With PET-OMat-S (machine-learned potential), we obtain for TiNi2Si3 (space group I4/mmm, no. 139) a G_VRH of 76.44 GPa, an E_Hill of 196.3 GPa, a Hill-averaged Poisson ratio of 0.284, a polycrystalline longitudinal sound velocity of 7.051 km s⁻¹, a polycrystalline transverse sound velocity of 3.871 km s⁻¹ and a Debye temperature from elastic constants of 539.1 K. Calculations on LaFeO3 (space group R-3c, no. 167) with PET-OMat-S (machine-learned potential) yield a mean atomic volume of 12.5 Å^3/atom. In the lab, LaFeO3 (Pnma) shows a volume of 12.14 Å³/atom (275 K, diffraction). Calculations on GdPdCd (space group P31m, no. 157) with PBEsol yield a D(E) averaged from about 0.4 eV below to about 0.4 eV above E_F of 1.001 states/eV per atom, a spin polarization P close to the Fermi level of -30.65 % and a max. atomic spin moment m_s of 7.016 μB. Calculations on a neutral La vacancy in MgLaCu (space group P-62m) (27-atom cell, from the pure elements) with PBEsol yield a defect formation energy of 2.30 eV. With optB88-vdW, we obtain for a F-on-O substitution (1-fold site) in VMoO5 (space group P4/n, no. 85) (5% F substitution) a M_tot per cell of 4.993 μB and a max. atomic spin moment m_s of 1.707 μB. Calculations on NaZn2GaO4 (space group I-42m, no. 121) with PBEsol yield a low-frequency dielectric constant of 7.9. Calculations on NiSO4 (space group Cmcm, no. 63) with r²SCAN (remark: not the ground state) yield an a-axis length of 5.164 Å, a b lattice parameter of 7.850 Å and a lattice constant c of 6.293 Å. Measurements on it find a = 5.155, b = 7.842, c = 6.338 Å (diffraction, on the paper's own axes). With HSE06, we obtain for OsTlOCl4 (space group C2/m) (remark: doubtful: it includes the strain energy of another functional's geometry) a formation enthalpy of -0.72 eV/atom. With r²SCAN, we obtain for WCo2 (space group Fd-3m, no. 227) a D(E) averaged from about 0.4 eV below to about 0.4 eV above E_F of 1.060 states/eV per atom, a spin polarization P close to the Fermi level of -29.06 % and a max. atomic spin moment m_s of 1.877 μB. With LDA, we obtain for an In-on-Zn substitution in ZnSbI (space group C2/c, no. 15) (on 1 of 10 sublattice sites) (remark: doubtful: the k-mesh, or the interpolation on it, may be too coarse) a computed widest band gap in the vicinity of the Fermi level of 0.299 eV. With r²SCAN, we obtain for the neutral As vacancy in B2AsP (space group P-4m2, no. 115) (32-atom supercell) a M_tot per cell of 0.999 μB and a max. atomic spin moment m_s of 0.109 μB. Calculations on a Sn-on-Cr substitution in Cr2InTe4 (space group I41/amd, no. 141) (on 1 of 8 sublattice sites) with HSE06 yield a substitution energy of 1.19 eV. With PET-OMat-S (machine-learned potential), we obtain for the (110) surface of Ga2PSb (space group I-42d) (16.3 Å film) a surface energy of 0.54 J/m2. Calculations on a Ga-on-In substitution in MgZr2In (space group P4/mmm, no. 123) (on 1 of 8 sublattice sites) with HSE06 yield a D(E) averaged from about 0.4 eV below to about 0.4 eV above E_F of 0.663 states/eV per atom. Calculations on the neutral S vacancy in TiPt2S2Se4 (space group P-3m1, no. 164) (36-atom supercell) with r²SCAN+D3(BJ) yield a D(E) averaged from about 0.4 eV below to about 0.4 eV above E_F of 0.317 states/eV per atom. With PBEsol, we obtain for a Cr-on-Sn substitution in stannite Cu2CdSnSe4 (space group I-42m, no. 121) (on 1 of 4 sublattice sites) a M_tot per cell of 1.929 μB and a max. atomic spin moment m_s of 2.304 μB.